Simulation summary

PBE run on ReMn3H2 (space group P-3m1) finished: atomic volume = 8.5 Å³/atom
r²SCAN run on K2ZnS2 (space group Ibam) finished: atomic volume = 26.2 Å³/atom
r2SCAN+U+rVV10 run on Fe2O3 (space group Cmc21) finished: atomic volume = 15.6 Å³/atom [expt.: Fe2O3 (R-3c): volume 10.06 Å³/atom (diffraction)]
r²SCAN run on Na2Au2In (space group P4/mbm) finished: atomic volume = 22.9 Å³/atom